[r²SCAN0] BaPd(IO₃)₄ [P1, no. 1], structure relaxed at the r²SCAN level: calculated smallest valence-to-conduction band separation at the same k-point = 4.97 eV [observed: band gap 1.97 eV (UV-vis diffuse reflectance)]